compound  space group  case  experimental value  functional  remark  result
Cs3Li2ScF8  P-3m1, No. 164  -  -  G₀W₀@r2SCAN (with r2SCAN's spin-orbit coupling added)  -  calculated lowest direct energy gap at the G0W0 level including spin–orbit interaction 10.11 eV; calculated energy of the minimum direct gap above Eg in G₀W₀ with SO coupling 0.00 eV
Cu2GeO3  C2/c, No. 15  -  -  HSE06  -  magnetic moment per atom 0.00 μB per atom
TiW2Tc  F-43m, No. 216  spin-orbit: if heavy  -  the Boltzmann equation for a metal (r2SCAN, scaled by Ziman's formula, with PBEsol's spin-orbit correction)  -  electron-phonon resistivity at 77 K in the Ziman approximation 0.82 μΩ·cm
chalcopyrite CdGeAs2  I-42d, No. 122  -  -  r2SCAN+rVV10 with the gap of HSE06, with independent particles  -  film extinction coefficient at 365 nm 1.53; film refractive index at 365 nm 3.55
LiCr(TeO3)2  P3, No. 143  -  -  r2SCAN+U  -  average volume per atom 13.8 Å3/atom
6H-GaAs  P6_3mc, No. 186  -  GaAs (F-43m): volume 22.59 Å³/atom (diffraction)  r2SCAN+rVV10  -  average volume per atom 22.5 Å3/atom
Sc3InS6  R3, No. 146  -  -  r²SCAN  -  bulk modulus B 86 GPa
TiTa4N6  P6_322, No. 182  (11-21) surface plane  -  r²SCAN  -  specific surface energy 2.52 J/m^2
Sb3O3(BO3)  P-1  -  -  HSE06  -  calculated Eg (direct) 4.68 eV; calculated fundamental gap including spin–orbit effects 4.55 eV; ρ_calc 3.74 g/cm³; E_hull (compound itself excluded from the hull) 9 meV atom⁻¹
Y5ScN6  C2/m, No. 12  -  -  HSE06  -  calculated Eg (direct) 1.56 eV; ρ_calc 5.66 g/cm³; E_hull (compound itself excluded from the hull) 35 meV atom⁻¹
LiBe2AlS4  I-4, No. 82  temperature: 300, grain: 20  -  r²SCAN  -  lattice thermal conductivity along the most conductive direction at 300 K (BTE, r2SCAN) 39.31 W m⁻¹ K⁻¹; isotropic average of the lattice thermal conductivity tensor at 300 K without isotopic disorder (phonon Boltzmann equation, r2SCAN meta-GGA) 38.81 W m⁻¹ K⁻¹; 4ph scattering rate Γ_4ph normalised by the total rate for heat-carrying modes at 300 K (BTE with r2SCAN force constants) 5.5 %; cutoff MFP giving half of the total lattice thermal conductivity at 300 K by the BTE with the r2SCAN meta-GGA 143.5 nm; r2SCAN phonon thermal conductivity in the a direction at 300 K from Boltzmann transport theory 39.31 W m⁻¹ K⁻¹; b-axis lattice thermal conductivity at 300 K from the Boltzmann transport equation with r2SCAN 39.31 W m⁻¹ K⁻¹
Mg3H2O2  R-3m, No. 166  -  -  HSE06  -  calculated bandgap energy 6.16 eV
MgBeMn2Al4Mo3O16  P3m1, No. 156  temperature: 300  -  HSE06  without scattering by spins  highest principal lattice thermal conductivity at 300 K from the Peierls–Boltzmann equation with the HSE06 hybrid functional 14.21 W m⁻¹ K⁻¹; HSE06-BTE average κ_lat at 300 K with no isotope scattering 12.57 W m⁻¹ K⁻¹; 300 K lattice thermal conductivity (LTC) along a from the Peierls–Boltzmann equation using HSE06 14.21 W m⁻¹ K⁻¹; κL along b at 300 K (BTE, HSE06) 14.21 W m⁻¹ K⁻¹; c-axis κl at T = 300 K obtained by solving the BTE at the HSE06 level 8.76 W m⁻¹ K⁻¹
τ-MnAl  P4/mmm, No. 123  (1 1 0) surface plane  -  r²SCAN  -  E_vac − EF 4.56 eV
Hf2ZrB2C2  R-3m, No. 166  -  -  r²SCAN  -  formation energy per atom -1.01 eV per atom
Ca3Pt2Ga2  Pbcm  -  -  r²SCAN  -  shear modulus 32 GPa; elastic modulus (E) 84 GPa
Cs2Au  Pbcn, No. 60  wavelength: 1550, thickness: 10  -  r²SCAN  -  a* (CIE 1976 L*a*b*) 20; CIELAB b* 40; CIELAB chroma 45; solar absorptance of a flat surface 78 %; visible light transmittance of a film 10 nm thick 84 %; width of the spectral range with hyperbolic behavior 0.00 eV
SrLuNiH5  P21/m  -  -  r²SCAN  -  calculated bandgap energy 1.06 eV
Ni5Al6O14  C2/m  temperature: 1600  -  PET-OMat, by classical dynamics  -  average linear CTE (300–1600 K, MD with a universal MLIP) 12.8 10⁻⁶/K
ordered CdTe0.5S0.5  R3m, No. 160  carriers: both  -  HSE06  -  min[E_CB2(k) − E_CB1(k)] for k near the CBM (HSE06, up to 5 eV) 2.23 eV; HSE06 hole effective mass along the lightest direction 0.21 m_e; HSE06 hole effective mass along the heaviest direction 4.40 m_e; assured valence-band density of states effective mass at the HSE06 level 0.49 m_e; hole Fermi surface complexity factor (HSE06) 1.9; assured hole complexity factor calculated with the HSE06 hybrid functional 1.9
TaCr2  Fd-3m, No. 227  -  TaCr2 (P63/mmc): volume 14.11 Å³/atom (diffraction)  r2SCAN+rVV10  -  average volume per atom 13.6 Å3/atom
MgSb2I2  R-3m, No. 166  -  -  r2SCAN+rVV10  -  shear modulus 11 GPa; elastic modulus (E) 28 GPa
CuPdO2  Pmna, No. 53  temperature: 300, mass of: Cu, mass: 106.4  -  Boltzmann equation in the hybrid HSE06, with Cu's mass set to 106.4  without scattering by spins  average κL at 300 K (HSE06 BTE, one element's mass modified) 57.80 W m⁻¹ K⁻¹; κL along the highest-κL direction with one element's mass modified (BTE, HSE06, 300 K) 60.42 W m⁻¹ K⁻¹; phonon thermal conductivity κph in the lowest-κ direction at 300 K, from the Boltzmann equation with the HSE06 hybrid functional and a modified mass for one element 54.15 W m⁻¹ K⁻¹; lattice thermal conductivity anisotropy ratio κ_max/κ_min at 300 K (BTE, HSE06, one element's mass changed) 1.12; directionally averaged lattice thermal conductivity of the isotopically pure crystal at 300 K from the Boltzmann transport equation using HSE06, with an altered atomic mass for one element 62.05 W m⁻¹ K⁻¹; HSE06 phonon BTE thermal conductivity in the a direction at 300 K with a modified mass for one atomic species 54.15 W m⁻¹ K⁻¹
InNb2O6  P4_2/mnm, No. 136  (1 0 1) surface plane  -  r²SCAN  -  specific surface energy 0.54 J/m^2